Simulation summary

LaO$_{2}$ (C2/m)
functional: r2SCAN
lowest optical phonon at the zone centre (negative if imaginary): 103.2 cm⁻¹

ordered Mg$_{0.5}$Zn$_{0.5}$O (R3m), biaxial ε$_{∥}$ = +3.6%, (10$\bar{1}$0) plane
functional: PBEsol
energy relative to the unstrained cell: 16.37 meV/atom
mean in-plane stress, positive in tension: 6.379 GPa

ordered Mg$_{0.25}$Zn$_{0.75}$SiAs$_{2}$ (P1)
functional: PET-OMat-S (machine-learned potential)
lowest optical phonon at the zone centre (negative if imaginary): 56.68 cm⁻¹

BaPdAgCd (R3m)
functional: r2SCAN
volume: 26.9 Å³ per atom

Pb$_{2}$HfSnO$_{6}$ (R3)
functional: rMGGAC
mean electron effective mass: 0.86 electron masses

Li$_{4}$OBr$_{2}$ (I4/mmm)
functional: WC
calculated band gap: 4.43 eV

beta-hafnium molybdate, biaxial ε$_{∥}$ = +2%, (001) plane
functional: r2SCAN
remark: doubtful: two programs disagree under PBEsol
lattice constant b: 8.038 Å
experiment: HfMo2O8 (C2/c): a = 11.414, b = 7.91, c = 7.439 Å (powder X-ray diffraction, on the paper's own axes)

ScZnAlO$_{4}$ (Imma)
functional: GW (G0W0 from PBE)
calculated band gap: 5.27 eV

SrHSI (P6$_{3}$mc)
functional: r2SCAN
volume: 30.2 Å³ per atom

Mg2LaZnHg (Cmcm)
functional: PET-OMat-S (machine-learned potential)
highest zone-centre vibration of the computed cell: 263.2 cm⁻¹

B$_{2}$PAs (I$\bar{4}$2d), -1.5% uniaxial strain parallel to [110]
functional: r2SCAN+D3(BJ)
lowest optical phonon at the zone centre (negative if imaginary): 224.7 cm⁻¹
mean electronic relative permittivity: 9.090
long-wavelength refractive index (mean over directions): 3.015

Ba2WO5 (Pnma), +2% uniaxial strain along [001]
functional: r2SCAN
static dielectric constant: 75.0